When a neutral Y interstitial in YCuSi (space group P63/mmc) (24-atom cell) is calculated with DFT-HSE06, the density of states within about 0.4 eV of the Fermi energy is 0.385 states/eV per atom.

When a sheet of In6TeS2Se3 (space group Cm) (2 layers) is calculated with HSE06+D3(BJ), the theoretical minimum direct band gap is 1.893 eV and the harmonic mean of the directional hole effective masses is 4.754 m₀.

When a neutral vacancy on the Y sublattice (V_{Y}) in tetragonal YAu4Sn (space group P4/mmm, #123) (calculated in a cell of 24 atoms) is calculated with r2SCAN+SOC, the density of states within about 0.4 eV of the Fermi energy is 0.361 states/eV per atom.

When rhombohedral LiYPo2 (space group R-3m, #166) is calculated with DFT-HSE06, the atomic volume is 30.7 Å^3/atom.

When bulk Rh (Fm-3m) is measured, the band gap is 0 eV (a metal, no gap). When a rhombohedral elemental rhodium(0001) slab (space group R-3m, #166) (film 13.1 angstroms in thickness) is calculated with DFT-HSE06, the theoretical band gap is 0.00 eV.

We ran DFT-HSE06 on a tetragonal MnFe3Ni(110) slab (space group I4mm, #107) (film 5.9 angstroms in thickness) and found that its theoretical band gap is 0.00 eV.

We ran optB88-vdW on hexagonal yttrium disilicide (space group P6/mmm, #191) and found that its density of states within about 0.4 eV of the Fermi energy is 0.523 states/eV per atom.

We ran WC on an orthorhombic Sr3SSe2(010) slab (space group Immm, #71) (film 12.3 angstroms in thickness) and found that its ionisation energy is 4.19 eV.

We ran WC on a Ni substitutional on Co (Ni_{Co}) in rhombohedral CoPtF6 (space group R-3, #148) (sublattice concentration 1/4) and found that its total magnetic moment per cell is 11 μB and its maximum local spin moment is 2.658 μB.

When a rhombohedral ordered PbSe0.4Te0.6(11-20) slab (space group R-3m, #166) (film 4.5 angstroms in thickness) is calculated with DFT-PBEsol, the ionisation energy is 4.72 eV.

When a Cl substitutional on Se (Cl_{Se}) (next to 4 Cr) in tetragonal MgCr5Se8 (space group I-4m2, #119) (sublattice concentration 1/16) is calculated with DFT-r2SCAN, the density of states within about 0.4 eV of the Fermi energy is 0.253 states/eV per atom, the electron spin polarization in an energy window around EF is 99.98 %, the total magnetic moment per cell is 33 μB and the maximum local spin moment is 3.947 μB.

When S substituting for O in GeCu2O4 (space group C2/c) (1 in 16) is calculated with mBEEF, the total magnetic moment per cell is 0.000 μB and the maximum local spin moment is 0.681 μB.